- InI (space group Cmcm): revPBE V/N 41.5 Å³/atom; vs measured: volume 37.20 Å³/atom (diffraction)
- B2NP (space group I-42d), (110) biaxial strain, ε_∥ = +1.5%, ε_⊥ = 0: HSE06@PBE calculated band-gap energy 3.32 eV
- RuMoNbTi (space group F-43m): DFT-PBEsol a-axis length 6.246 angstrom, crystal density 9.206 g/cm^3, mean nearest-neighbour distance 2.705 angstrom
- purple plague (Al2Au) (space group Fm-3m), +0.8% biaxial strain parallel to (110): DFT-PBEsol crystal density 7.651 g/cm^3, mean nearest-neighbour distance 2.602 angstrom, shortest center-to-vertex distance in the Au coordination polyhedron 2.602 angstrom, largest Au–ligand distance in the first coordination shell 2.610 angstrom, lattice strain Δd/d_0 of the (110) planes -0.892 %; vs measured: unstrained Al2Au (fcc, Fm-3m): density 7.71 g/cm³ (X-ray density from lattice constant)
- CsCl-type CuPd, (001) biaxial strain, ε_∥ = +2.4%, ε_⊥ = 0: MEAM (force field) lowest optical phonon frequency at Γ (imaginary shown as negative) 150.9 cm-1
- rock-salt PbS, -1.5% biaxial strain parallel to (001): LAK V/N 27.7 Å³/atom; vs measured: unstrained PbS (Fm-3m): volume 26.06 Å³/atom (250 K, diffraction)
- TlSe-type InTlS2: DFT (LDA) ΔE_f -0.61 eV per atom
- L12 Pd3Ti, -0.8% axial strain in the [001] direction: DFT-r2SCAN calculated band-gap energy 0.00 eV
- YNaS2 (space group R-3m), pressure: 2 GPa: DFT-PBEsol V/N 21.2 Å³/atom; vs measured: YNaS2 (R-3m) at ambient pressure: volume 22.49 Å³/atom (302 K, diffraction)
- hexagonal MgB2, -0.5% axial strain in the [11-20] direction: RPBE density of states within about 0.2 eV of the Fermi energy 0.237 states/eV per atom, mean Fermi speed 8.247 10⁵ m/s, E_strain 0.279 meV atom⁻¹, uniaxial stress (tension positive) -2.045 GPa
- Al2IrLi (space group Fm-3m): PET-OMAD-S (machine-learned potential) V/N 13.4 Å³/atom; vs measured: volume 13.54 Å³/atom (diffraction)
- TiTaCN (space group P3m1): WC (remark: doubtful: it includes the strain energy of another functional's geometry) ΔE_f -1.28 eV per atom
- TiSiC2 (space group R3m): rev-vdW-DF2 V/N 11.8 Å³/atom
- Cu2SrSe2 (space group I4/mmm), constrained to the BaCu2Se2 lattice: DFT-PBEsol mean nearest-neighbour distance 2.666 angstrom, avg. NN distance at the Sr site (8 neighbors) 3.303 angstrom
- matlockite-type SrFBr: PET-OMAD-S (machine-learned potential) Voigt–Reuss–Hill shear modulus 22.66 GPa, polycrystalline Young's modulus (Hill) 57.79 GPa, elastic constant C11 82.96 GPa, elastic constant C12 27.79 GPa, elastic constant C13 33.29 GPa, elastic constant C33 45.67 GPa; vs measured: C11 88.7 GPa, C13 35 GPa, C33 53.3 GPa
- Pd, pressure: 10 GPa: GFN1-xTB (tight binding) V/N 14.9 Å³/atom; vs measured: Pd (Fm-3m) at ambient pressure: volume 14.75 Å³/atom (diffraction)